Calculated properties

| compound | symmetry | measured | method | volume per atom [Å³ per atom] |
|---|---|---|---|---|
| Ba16Cu32O31S | Imm2 | - | HSE06 | 17.0 |
| cubic titanium cadmium nitride (Ti4Cd2N) | Fd-3m | - | r²SCAN+rVV10 | 15.4 |
| orthorhombic Cd3Te2Se | Cmc21 | - | r²SCAN+rVV10 | 32.5 |
| tetragonal vanadium nickel germanide (VNi12Ge3) | P4/mmm | - | r²SCAN+rVV10 | 10.9 |
| ZnNiSi2O6 | C2/c | - | r²SCANh | 10.7 |
| triclinic Ag8MgAs7Se16 | P-1 | - | r²SCANh | 22.8 |
| orthorhombic potassium copper niobium selenide (KCu2NbSe4) | Ama2 | volume = 25.42 Å³/atom (diffraction) | r2SCAN | 26.1 |
| Ho2Th | R-3m | - | r²SCAN+rVV10 | 30.6 |
| Sc15W16MoN48 | P1 | - | r2SCAN | 11.6 |
| hexagonal Mg-Ga-Sn compound Mg6GaSn2 | P-62m | - | r2SCAN | 22.3 |
| TiNb5C6 | C2/m | - | PBEsol | 10.8 |
| trigonal strontium iron oxide (SrFe2O6) | P-31m | - | r²SCAN+U | 12.4 |
| orthorhombic potassium barium arsenide (KBa2As5) | Cmc21 | - | r²SCAN+rVV10 | 29.9 |
| orthorhombic sodium cerium iron arsenide (NaCeFe4As4) | Cmmm | - | r2SCAN | 18.8 |
| 10H-zinc(II) sulfide | - | volume = 19.76 Å³/atom (10-layer polytype, diffraction) | HSE06 | 20.0 |
| orthorhombic calcium zinc tin oxide (Ca7ZnSn16O40) | Fmm2 | - | HSE06 | 14.0 |